DFT (PBEsol) gives ordered SnSe0.75S0.25 in No. 5 a calculated band gap of 0.0 eV. Measurements on SnSe0.75S0.25 (alloy, Pnma) find a band gap of 0.99 eV (77 K).
HSE06 hybrid DFT gives MgO3Ti in No. 167 an energy of formation of -3.0 eV per atom. Measurements on MgO3Ti (geikielite, rhombohedral, R-3) find a formation enthalpy of -1573 kJ/mol (298 K).
r2SCAN meta-GGA gives akimotoite (MgO3Si) (-4.5% uniaxial strain along [1-100]) a hole mass (harmonic mean over directions) of 1.405 m_e, an energy relative to the unstrained cell of 23.84 meV/atom and a uniaxial stress, positive in tension of -19.28 GPa.
MACE-MPA-0 (machine-learned potential) predicts that CuIr4Ni3 in No. 25 has a volume of 13 Å³ per atom.
DFT-LDA gives Cd2HgS3 in No. 139 an energy of formation of -0.6 eV per atom.
r2SCAN meta-GGA predicts that Ba2Cd4Si3GeO14 in Pm (on the lattice of Ba2Zn4Si3GeO14) has a mean distance to the nearest neighbour of 1.803 Å and a mean distance from the Cd site to its 4 nearest neighbours of 2.201 Å.
DFT (PBEsol) gives Mo6SnGa in P4/mmm a bulk modulus of 233 GPa.
vdW-DF3-opt2 gives wurtzite CdTe a calculated smallest direct gap of 0.537 eV. When CdTe (P63mc) is measured, the band gap is 1.47 eV (film, UV-Vis absorption).
DFT (PBEsol) predicts that Co3Ga2Ge in No. 65 (spins ferromagnetic) has a volume of 12 Å³ per atom.
r2SCAN meta-GGA gives A-type Ce2O3 a spin polarisation near the Fermi level of 99.96 % and a largest spin moment on one atom of 0.929 μB.
MACE-MPA-0 (machine-learned potential) predicts that B2Rh3 in No. 74 (remark: without LO-TO splitting) has a top optical phonon of 661 cm⁻¹.
r2SCAN meta-GGA predicts that Fe3Sn in P63/mmc has a density of states within about 0.2 eV of the Fermi level of 0.526 states/eV per atom, a spin polarisation near the Fermi level of -32.56 % and a largest spin moment on one atom of 2.788 μB. Experimentally, it has an ordered moment of 2.2 μB (for Fe, saturation magnetisation).